DFT results

* Sr₄IrO₆ (space group R3̄c): r2SCAN+rVV10 highest spin moment of any atom 0.513 μB
* 5H-CaAlSi (space group P-6m2), Sn substituting for Si (site 3 of 3), 1 in 20: HSE06 substitution energy E_sub 0.2 eV
* TiV₃S₈ (space group Immm): HSE06 (remark: doubtful: it includes the strain energy of another functional's geometry) mixing energy relative to TiS₂ and VS₂ in the P42/mnm structure 8.994 meV per atom
* magnesia (space group P6₃mc): BLYP volume 12 Å³ per atom; vs experiment: MgO (Fm-3m): volume = 9.44 Å³/atom (diffraction)
* Ni₂CuAl (space group R3̄m), Ag replacing Ni (next to 3 Al and 9 Ni), 25% Ag doping: PBEsol+DMFT maximum PM-phase persistent d-shell moment 0.355 μB, maximum equal-time d-shell moment 1.019 μB
* strontium oxyorthosilicate (space group P4/ncc), In replacing Sr (6-fold site), substitution level 1/12: DD-RSH-CAM computed energy gap between occupied and unoccupied states 2.817 eV, total magnetic moment per cell 1 μB, highest spin moment of any atom 0.186 μB
* skutterudite PrRu₄As₁₂, Mn replacing Ru, substitution level 1/8: PBEsol cell parameter a 8.484 Å, average nearest-neighbor distance at the 6-coordinate dopant site 2.417 Å, volume change per atom 0.156 %
* Mg₂Sc₂Ir₄B (space group I4/mmm): HSE12 average DOS within approximately ±0.4 eV of the Fermi level 0.162 states/eV per atom